Computed values

When Hf2 N3 Ti1 (#164) is calculated with GGA-PBE, the computed electronic band gap is 0.00 eV.

When Ge1 Hf2 O8 Si1 (#119) (constrained to the Hf2SnSiO8 lattice) is calculated with r2SCAN meta-GGA, the computed electronic band gap is 4.75 eV.

Experimentally, CuAlS2 (I-42d) has a band gap of 3.49 eV (chalcopyrite, direct). We ran r2SCAN0 on chalcopyrite CuAlS2 and found that its computed electronic band gap is 4.04 eV.

Experimentally, GaTe0.5Se0.5 (alloy, monoclinic, C2/m) has a band gap of 1.8 eV (nanostructure, photoluminescence). When Ga2TeSe (P-6m2) (P-6m2 order with 35% unlike pairs) is calculated with PBE+rVV10L (remark: doubtful: the gap is so narrow that the bands may be crossed or inverted), the computed electronic band gap is 0.05 eV.